Simulation summary

When Hf₃CoNi₂P₃ [Amm2] is calculated with PBEsol, the DOS at the Fermi level is 0.573 states/eV per atom.

When ordered In₀.₃₇₅Ga₀.₃₇₅Al₀.₂₅P [P3m1] is calculated with PBE, the mass density is 3.880 g/cm³, the average nearest-neighbour interatomic distance is 2.426 Å, the cell parameter a is 4.000 Å, the cell length c is 26.42 Å and the avg. NN distance at the P site (4 neighbors) is 2.460 Å.

When ZrTi₂N₃ [P3̄m1] (-1.5% biaxial strain in the (0001) plane) is calculated with PET-MAD-S 1.6 (machine-learned potential), the energy difference ΔE with respect to the unstrained lattice is 5.592 meV per atom and the mean in-plane stress (negative in compression) is -5.811 GPa.

Experiment gives Co (Fm-3m) a saturation moment per atom of 1.7 μB (close-packed cubic). We ran SCAN on β-Co and found that its magnetization M is 1.80 Bohr magnetons per atom.

When Re₂MoO₉ [Cmmm] is calculated with CHGNet 0.3.0 (machine-learned potential), the lowest zone-center optical phonon frequency (negative if imaginary) is -49.65 cm-1.

When Ba₂RuNbO₆ [P4/mmm] is calculated with r²SCAN, the cell parameter a is 4.074 Å, the cell length c is 8.073 Å, the mass density is 6.998 g/cm³, the average nearest-neighbour interatomic distance is 2.160 Å, the d_min(O–first shell) is 1.958 Å and the longest center-to-vertex distance in the O coordination polyhedron is 2.078 Å.

When NaYAsBr [R3m] (+2% biaxial strain in the (0001) plane) is calculated with r²SCAN, the lowest zone-center optical phonon frequency (negative if imaginary) is 61.70 cm-1 and the average high-frequency dielectric constant is 5.571.

When Al₃PAs₂ [I4̄m2] is calculated with PET-OMat-S (machine-learned potential), the cell volume per atom is 22.6 Å³/atom.

We ran r²SCAN on β-CrPO₄ (remark: not the ground state) and found that its longest center-to-vertex distance in the P coordination polyhedron is 1.577 Å.

Measurements on Zn0.8Cd0.2S (alloy, F-43m) find a band gap of 3.25 eV (film, 190 nm, optical absorption). We ran rSCAN on ordered Zn₀.₈Cd₀.₂S [I4̄m2] and found that its calculated energy band gap is 2.27 eV.

When Ge5STe4 [I4/mmm] (at 2 GPa) is calculated with PBE, the cell volume per atom is 25.0 Å³/atom.

We ran HSE06@PBE on a nanosheet of ordered Sn₀.₅Ge₀.₅SSe and found that its ionisation energy is 6.33 eV.

When TaSn₂S₆ [P3̄m1] is calculated with PBE, the electronic density of states near the Fermi level (within about 0.2 eV) is 0.262 states/eV per atom.

We ran WC on ZrGeSi [C2/c] (on the lattice of TiGeSi) and found that its electronic density of states near the Fermi level (within about 0.2 eV) is 0.296 states/eV per atom.

In the lab, VMn2Al (Heusler) shows a saturation moment per atom of 0.485 μB. We ran PBE on VMn₂Al [Pm3̄m] (remark: doubtful) and found that its magnetization M is 0.49 Bohr magnetons per atom.

When Sn5S3Se7 [Cm] is calculated with HSE06@PBE, the calculated energy band gap is 1.22 eV.

We ran WC on NaLuPd₆O₈ [Pm3̄] (remark: doubtful: it includes the strain energy of another functional's geometry) and found that its formation energy from the elements is -1.12 eV atom⁻¹.

We ran PBE on ordered Mg₀.₅Hg₀.₅Se₀.₅Te₀.₅ [R3m] (remark: without LO-TO splitting) and found that its highest-frequency Γ mode without LO–TO splitting is 231 cm-1.

When LiY₃Pd₂Cd₂ [R3̄m] is calculated with revPBE, the calculated energy band gap is 0.00 eV.

When Sn₇CuO₈ [Cm] is calculated with vdW-DF-C09 (remark: doubtful), the cell volume per atom is 17.6 Å³/atom.

We ran MACE-MPA-0 (machine-learned potential) on LiH₂AlCO₅ [Imma] (remark: without LO-TO splitting) and found that its highest-frequency Γ mode without LO–TO splitting is 3132 cm-1.

In the lab, unstrained WO3 (P4/nmm) shows a volume of 13.83 Å³/atom (diffraction). When tetragonal WO₃ [P4/nmm] (-1% biaxial strain in the (001) plane) is calculated with SevenNet-0 (machine-learned potential), the cell volume per atom is 14.3 Å³/atom.

When NbTi₃O₈ [C2/m] is calculated with GFN1-xTB (tight binding), the cell volume per atom is 9.4 Å³/atom.

When a sheet of TiSnS4 (+2.4% biaxial strain in its plane) is calculated with WC, the conduction band minimum below the vacuum level is 6.39 eV.